[r2SCAN] Gd3BiO6 (C2/m) (remark: the magnetic order is undecided): site magnetic moment (max.) = 6.85 Bohr magnetons, magnetization = 0.18 T, energy of the lowest non-ferromagnetic order relative to the ferromagnetic state = -4 meV per magnetic atom
[r2SCAN] lanthanum niobate (No. 141): calculated minimum vertical gap between the valence and conduction bands = 4.79 eV [expt.: LaNbO4 (C2/c): optical gap 4.35 eV (from a fit that allows for excitons, at an unstated temperature, by diffuse reflectance, on a powder)]
[r2SCAN+rVV10] NiMg4Te4 (No. 160): net spin moment = 0.00 μB per atom
[r2SCAN+D4] (C16H17ONSe)(C16H17O2N) (No. 1), (010) slab: specific surface energy = 0.10 J/m²
[r2SCAN] IrYLa2 (No. 62): site magnetic moment (max.) = 0.05 Bohr magnetons, magnetization = 0.04 T, absolute value of the spin polarization at EF = 6 %, energy of the lowest non-ferromagnetic order relative to the ferromagnetic state = 4 meV per magnetic atom
[r2SCAN+rVV10] hafnium pentatelluride (No. 63): V/N = 33.6 Å³/atom [expt.: volume 32.95 Å³/atom (diffraction)]
[r2SCAN] tellurium trioxide (No. 204): V/N = 12.0 Å³/atom [expt.: TeO3 (R-3c): volume 11.35 Å³/atom (diffraction)]
[r2SCAN+rVV10] Hf4CuBi2S11Cl (No. 11): theoretical density = 6.06 g cm⁻³, cohesive energy per atom = 5.05 eV per atom
[r2SCAN+D4] Hf2N3H2 (0001) surface (No. 166): specific surface energy = 0.21 J/m²
[r2SCAN] AuTa2Hf (No. 129): theoretical density = 16.39 g cm⁻³, E_compound − E_competing phases = 54 meV/atom, cohesive energy per atom = 6.67 eV per atom, D(EF) = 0.94 per eV per atom
[r2SCAN+rVV10] arsenolite (tetraarsenic hexoxide): V/N = 16.3 Å³/atom [expt.: volume 16.97 Å³/atom (295 K, diffraction)]
[r2SCAN+D4] TiGaTeSe2Cl (No. 164): shear modulus = 14 GPa, E-modulus = 35 GPa
[r2SCAN] Cd2Rh5SiB2 (No. 127), H(i) defect: single-atom hydrogen binding energy in the host = -0.91 eV, effective volume of one added hydrogen atom = 4.0 Å3, net cell magnetic moment change ΔM for one added H atom = 0.00 Bohr magnetons
[r2SCAN+U] CrFeSr2O5 (No. 26): shear modulus = 70 GPa, E-modulus = 178 GPa
[HSE06] GaIn3GeTe4 (No. 205): calculated energy gap = 1.16 eV
[r2SCAN] Pd5TiMg4 (100) surface (No. 65): specific surface energy = 1.27 J/m²
[r2SCAN] germanium arsenide (No. 15): theoretical density = 4.56 g cm⁻³ [expt.: GeAs (tetragonal high-pressure phase (distorted NaCl), quenched, I4mm): density 6.1 g/cm³ (X-ray density)]
[r2SCAN] Al2Ni3Mg2 (No. 139): net spin moment = 0.00 μB per atom
[r2SCAN+rVV10] orpiment (As2S3) (P21/c), (010) surface: valence band maximum below the vacuum level = 6.03 eV
[HSE06] N2H8MgRuF6 (No. 87): calculated energy gap = 3.72 eV
[r2SCAN] Ta2Rb3As4O12I (No. 14): V/N = 19.7 Å³/atom
[HSE06] K3ZrS3O12F (No. 146): calculated energy gap = 4.51 eV
[r2SCAN+rVV10] CoTe3 (P21/c), (100) surface: specific surface energy = 0.30 J/m²
[r2SCAN] Zn2MgAs2 (No. 164): theoretical density = 5.33 g cm⁻³, E_compound − E_competing phases = -20 meV/atom, cohesive energy per atom = 2.51 eV per atom